DFT results

## Al₂S₃ in No. 146
DFT-PBEsol results
remark: without LO-TO splitting
highest zone-center phonon: 547 cm-1

## NaMn₄O₈ in No. 166
PET-OMat-S (machine-learned potential) results
remark: without LO-TO splitting
highest zone-center phonon: 578 cm-1

## MgAg₂ in No. 63, 4 GPa
EAM (force field) results
remark: without LO-TO splitting
highest zone-center phonon: 327 cm-1

## Sr3PbF8 in Pm-3m
PBEsol+D3 results
remark: without LO-TO splitting
highest zone-center phonon: 367 cm-1

## TiHfSi in No. 194
DFT-PBEsol results
remark: without LO-TO splitting
highest zone-center phonon: 350 cm-1

## NaLaPI in No. 123
PET-OMat-S (machine-learned potential) results
remark: without LO-TO splitting
highest zone-center phonon: 191 cm-1

## NbMo₄ in No. 69
WC results
remark: without LO-TO splitting
highest zone-center phonon: 258 cm-1

## Sn₂CGe in No. 187
DFT (LDA) results
remark: without LO-TO splitting
highest zone-center phonon: 357 cm-1

## Sr₂TaSnO₆ in No. 123
MACE-MPA-0 (machine-learned potential) results
remark: without LO-TO splitting
highest zone-center phonon: 580 cm-1

## MgGe₂ZnO₄ in No. 156
SevenNet-l3i5 (machine-learned potential) results
remark: without LO-TO splitting
highest zone-center phonon: 604 cm-1

## cubic perovskite CaNbO₃
SevenNet-0 (machine-learned potential) results
remark: without LO-TO splitting
highest zone-center phonon: 611 cm-1

## orthorhombic tridymite (SiO₂) in No. 20, [100] axis strained uniaxially by +0.8%
SevenNet-l3i5+D3(BJ) (machine-learned potential) results
remark: without LO-TO splitting
highest zone-center phonon: 1218 cm-1
experimental value: unstrained SiO2 (rutile (stishovite), P42/mnm): highest zone-centre phonon 967 cm⁻¹ (Raman scattering)

## Ga2AlN3 in P3m1
PET-MAD-S 1.6 (machine-learned potential) results
remark: without LO-TO splitting
highest zone-center phonon: 762 cm-1

## LiO3Cl in Pnma
MACE-MPA-0 (machine-learned potential) results
remark: without LO-TO splitting
highest zone-center phonon: 919 cm-1

## Sn₅C₃ in No. 8
PET-OMat-S (machine-learned potential) results
remark: without LO-TO splitting
highest zone-center phonon: 508 cm-1

## TaNb₄P₅ in No. 187
PET-OMat-S (machine-learned potential) results
remark: without LO-TO splitting
highest zone-center phonon: 400 cm-1

## MgSiV₂O₈ in No. 38
PET-OMat-S (machine-learned potential) results
remark: without LO-TO splitting
highest zone-center phonon: 908 cm-1

## Na₄IrO₄ in No. 87, 5 GPa
DFT-PBEsol results
remark: without LO-TO splitting
highest zone-center phonon: 732 cm-1

## CuAu-type GaInP₂, 1.5 GPa
MACE-MPA-0 (machine-learned potential) results
remark: without LO-TO splitting
highest zone-center phonon: 333 cm-1
experimental value: GaInP2 (alloy, F-43m) at ambient pressure: highest zone-centre phonon 372 cm⁻¹ (infrared transmission)

## Zr₂FeNi₃ in No. 166
EAM (force field) results
remark: without LO-TO splitting
highest zone-center phonon: 382 cm-1

## In₂GaAlO₆ in No. 187, (11-20) in-plane biaxial strain of +1%
DFT-PBEsol results
remark: without LO-TO splitting
highest zone-center phonon: 696 cm-1

## Pb4SSe3 in Pmm2
DFT (LDA) results
remark: doubtful; without LO-TO splitting
highest zone-center phonon: 181 cm-1

## Bi₂RuFeO₆ in No. 25
PET-OMat-S (machine-learned potential) results
remark: doubtful: it relaxed to a cell whose proportions differ from the given one's by over 8%; without LO-TO splitting
highest zone-center phonon: 685 cm-1

## Pb2SeTe in P3m1
DFT (LDA) results
remark: without LO-TO splitting
highest zone-center phonon: 125 cm-1

## ThOs₂Si₂ in No. 139, [001] axis strained uniaxially by +3%
DFT (r2SCAN) results
remark: without LO-TO splitting
highest zone-center phonon: 392 cm-1

## TaNb₂P₃ in No. 187
DFT-PBE results
remark: without LO-TO splitting
highest zone-center phonon: 388 cm-1

## CdZnTe₂ in No. 115, [001] axis strained uniaxially by -0.8%
DFT-PBE results
remark: without LO-TO splitting
highest zone-center phonon: 157 cm-1

## rutile SnO₂, (110) in-plane biaxial strain of -1.2%
r²SCAN+D3(BJ) results
remark: without LO-TO splitting
highest zone-center phonon: 798 cm-1
experimental value: unstrained SnO2 (rutile, P42/mnm): highest zone-centre phonon 779.2 cm⁻¹ (powder, Raman)

## TaReB₄ in No. 187
SevenNet-l3i5 (machine-learned potential) results
remark: without LO-TO splitting
highest zone-center phonon: 915 cm-1

## Ga₂AlAs₃ in No. 44, ε = +3% along [010], all other strain components zero
PET-OMAD-S (machine-learned potential) results
remark: without LO-TO splitting
highest zone-center phonon: 333 cm-1

## cubic BaSnO3 in Pm-3m, +1.5% uniaxial strain along [110], other dimensions held
DFT-PBEsol results
remark: without LO-TO splitting
highest zone-center phonon: 605 cm-1
experimental value: BaSnO3 (cubic perovskite, Pm-3m): highest zone-centre phonon 723 cm⁻¹ (single crystal, LO3 mode, flux-grown, far-IR spectroscopy)

## CuPt-type InGaAs₂
DFT-PBE results
remark: without LO-TO splitting
highest zone-center phonon: 238 cm-1